Simulation summary

Cs2Ge2Se5 in P-43m by r2SCAN+rVV10 -> mh* along the lightest direction 11.57 m0, maximum eigenvalue of the hole effective-mass tensor 11.57 m0, absolute VBM offset between spin channels 0.00 eV, separation ΔE between the top valence band and the next lower band at the hole band edge 0.00 eV
Zn4Be3Si3O12 in P-43n by r2SCAN meta-GGA -> formation enthalpy -2.43 eV per atom
YBiAlRhO6 in P-1 by DD-r2SCANH with spin-orbit coupling -> DD-r2SCANH minimum direct gap minus fundamental gap 0.28 eV
Sr2YNbO6 in P21/c by r2SCAN meta-GGA -> density 5.34 g/cm3, energy above the lowest-energy combination of other phases -34 meV/atom, crystal binding energy relative to isolated atoms 6.51 eV per atom
ZrPt5Al in P4/mmm by GGA-PBEsol -> density 16.22 g/cm3, energy above the lowest-energy combination of other phases 48 meV/atom, DOS at EF 0.30 per eV per atom
Pb2Sc7N6 in P63/mmc, (0001) face by r2SCAN+rVV10 -> workfunction 4.55 eV
pyrochlore Y2Ti2O7 by r2SCAN+U -> formation enthalpy -3.68 eV per atom [experiment: formation enthalpy -3870 kJ/mol, or -3.65 eV/atom (powder, 298.15 K, oxide melt solution calorimetry)]
NaSr2Co8Al6Si2 in P4/mmm by r2SCAN meta-GGA -> cell volume per atom 16.4 A^3/atom
Co2SiO4 in Fd-3m, neutral vacancy on the O sublattice, O-rich limit by r2SCAN+U -> formation energy 5.82 eV
Hf2Ge2TeSe in P4mm by r2SCAN+rVV10 -> surface energy weighted by Wulff facet area fractions 0.64 J m⁻², fraction of the Wulff shape covered by the predominant {hkl} family 67 %, flatness of the crystal's equilibrium form 4.32, equilibrium crystal shape (ECS) elongation 1, sphericity of the Wulff shape 0.66, E_form (5 nm NP) -0.765 eV per atom
Ni16Pt16Ge6Si24BAs in P1, (001) surface by r2SCAN meta-GGA (remark: on the Ge3B side of (001), with the saddle 0.26 eV below the gas) -> energy barrier for dissociating gaseous H2O on the surface (r²SCAN) 0.00 eV
Sr4GeTe2 in Pbam, (111) surface by r2SCAN+rVV10 -> γ_surf 0.62 J m⁻²
RhCu12Ga3 in Pmm2 by r2SCAN meta-GGA -> formation enthalpy -0.12 eV per atom
MgB36N36 in P-3m1 by r2SCAN+rVV10 -> formation enthalpy -1.35 eV per atom
PtTlPb in P4/mbm, (110) surface by r2SCAN+rVV10 -> γ_surf 0.65 J m⁻²
Cs2Ta3ReO12 in P4332 by HSE06 hybrid DFT -> calculated bandgap 3.80 eV
Ti2Ta2O9 in Cmmm by r2SCAN+U -> formation enthalpy -3.23 eV per atom
Ca7MoO7 in P4/nmm by r2SCAN meta-GGA -> γ (most stable face and termination) 0.78 J m⁻²
UCo2B2 in I4/mmm, (105) face by r2SCAN meta-GGA -> workfunction 3.00 eV
Tl2CuVSe4 in C2, (201) face by r2SCAN+rVV10 -> γ_surf 0.33 J m⁻²
BaGdCo3B3F in P4/nmm by r2SCAN meta-GGA -> calculated bandgap 0.00 eV
Li2Cr2O7 in P-3, (0001) face by r2SCAN+rVV10 -> ionisation potential from a semi-local functional 9.85 eV, EA (semi-local DFT) 7.62 eV
LiBi3O8 in Cmmm by r2SCAN+rVV10 -> density 8.16 g/cm3, energy above the lowest-energy combination of other phases 92 meV/atom, crystal binding energy relative to isolated atoms 3.76 eV per atom, DOS at EF 0.01 per eV per atom
BaCH4 in Pnma, neutral vacancy on the Ba sublattice, Ba-rich limit by r2SCAN meta-GGA -> formation energy 3.04 eV